DFT results

r2SCAN on HSE06 geometries predicts that an As-on-Si substitution neighboring a F interstitial in quartz (silicon(IV) oxide) (P3$_2$21) (charge +1, spin 1/2, about C1 symmetry, nucleus: O with 2 Si at 1.60 to 1.62 Å, 4.06 Å from the atom with the most spin) has a quadrupole coupling eQVzz/h of ¹⁷O of -4.93 MHz and a net spin on the atom (in its Voronoi cell) of 0.028 electrons.
r2SCAN + Landauer transport predicts that the Σ21 (541)[-111] symmetric tilt grain boundary in bcc W (remark: this method missed its lab check; may not be converged) has a specific resistance of 1.33 fΩ m², a mean electron reflection probability of 52.2 % and a Landauer conductance per area of 0.3913 ×10¹⁵ S/m².
PBEsol + Boltzmann transport with a constant mean free path gives LaNi$_2$In (Pmma) (r²SCAN meta-GGA geometry, axes labelled c, a, b from longest to shortest) (remark: the same calculation in r2SCAN missed its lab check) an apparent carrier density from the size of the mean Hall coefficient at 295 K of 22.3 ×10²² cm⁻³ and a Hall mobility at 295 K per nm of mean free path of 0.159 cm²/(V s).
HSE06 on r2SCAN geometries gives an O atom (neighbours Zn at 1.90 Å (which has 4 O), Zn at 1.94 Å (4 O), Zn at 1.99 Å (4 O), Zn at 2.27 Å (4 O); 2.21 Å from the defect) at an O vacancy (charge +1; the missing O was bonded to 1 Ga and 3 Zn; nearest metals Zn at 1.7 Å, Zn at 2.0 Å, Zn at 2.6 Å, Ga at 2.7 Å and Ga at 3.4 Å) in amorphous In-Ga-Zn oxide (In:Ga:Zn = 1:3:6) (remark: a learned potential made the glass; this form is never the stable one in HSE06) a net s spin on the atom (in its PAW sphere) of 0.008 electrons and a net p spin on the atom (in its PAW sphere) of 0.036 electrons.
transition-state theory on r2SCAN+rVV10 predicts that the reaction [C2H5O]* + HfCl4 → Cl* + [C2H5O]HfCl3 at a full inhibitor layer of ethanol (bound by EtOH + OH* → C2H5O* + H2O; 5.9 per nm²) on amorphous HfO$_2$ with 6.7 OH/nm² (1.19 nm² surface unit cell, gas-phase pressure of 10 Pa) (remark: not checked against measurements; from a constrained structure, not a true saddle; one patch of a glass that a learned potential made; the top may be a constrained point on the way into the layer; with estimated vibrations) has a Arrhenius activation energy of the reaction from the adsorbed state (250 °C) of 0.48 eV, a log10 of the prefactor of the reaction from the adsorbed state in s⁻¹ (250 °C) of 12.1, a log10 of the rate constant of the reaction from the adsorbed state in s⁻¹ (250 °C) of 7.4 and a log10 of the reaction probability per collision (250 °C) of -4.9.
LAK + defect scattering theory predicts that a Cl interstitial in Al$_3$Y (P6$_3$/mmc) (remark: not checked against measurements) has a residual resistivity in the dilute limit (averaged over directions) of 45.4 μΩ cm per at.%.
a mean-field microkinetic model on RPBE//rev-vdW-DF2 (worse than guessing on published processes) gives thermal Rh ALD on Rh(111) using a CpRh(CO)2/O$_2$/H$_2$ pulse sequence (doses: 10 Pa for 2 s then 100 Pa for 10 s then 100 Pa for 10 s, with 5 s purges) (remark: this model missed its lab check; the model has no sink for the precursor's carbon, so any that stays limits growth; self-limited growth) a net Rh growth per cycle (300 °C) of 2.7 atoms/nm².
RPBE//r2SCAN+rVV10 predicts that the reaction Zr(dmae)* + 3 F* → Zr vacancy + ZrF3(dmae)(g) (dmae = 2-dimethylaminoethoxide) at a top Zr atom (originally bonded to 6 F) on β-ZrF$_4$ (100) surface (lateral cell area of 1.54 nm²) (remark: not checked against measurements) has a desorption energy of the etch product of 0.79 eV.
DFT-r2SCAN predicts that a Zn atom (bonded to 4 O; 3.17 Å from the defect) at an O vacancy (charge 0; the missing O was bonded to 1 Ga and 2 Zn; nearest metals Ga at 1.5 Å, Zn at 1.6 Å, Zn at 1.7 Å, Zn at 3.2 Å and Ga at 3.3 Å) in a-InGaZnO (In:Ga:Zn = 1:1:2) (remark: not checked against measurements; a learned potential made the glass; with the core hole its sign may differ) has an initial-state Zn 1s binding-energy shift (relative to its element's mean in the defect-free film) of 0.03 eV and an initial-state Zn 1s binding-energy shift (relative to the same atom without the defect) of 0.04 eV.
CCSD(T)//PBE0-D3(BJ) predicts that the gas-phase reaction MoOCl4 + H2O → MoOCl3(OH) + HCl (remark: not checked against measurements) has a reaction enthalpy at 298 K of 4.8 kJ/mol.
r2SCAN + Boltzmann transport with a constant relaxation time predicts that La$_2$RhSi$_3$ (P6/mmm) (after r2SCAN structural relaxation) (remark: this method missed its lab check on Hall coefficients for a constant mean free path) has an ordinary weak-field Hall coefficient at 295 K (negative if electron-like) (field along a) of -1.49 ×10⁻¹⁰ m³/C, an ordinary weak-field Hall coefficient at 295 K (negative if electron-like) (field along c) of 32.5 ×10⁻¹⁰ m³/C and an ordinary weak-field Hall coefficient at 295 K (negative if electron-like) (averaged over directions) of 9.83 ×10⁻¹⁰ m³/C.
DFT-r2SCAN gives Li$_2$AuGa (F$\bar{4}$3m) a lattice constant a of 6.1713 Å. In experiments on it, a = 6.188 Å.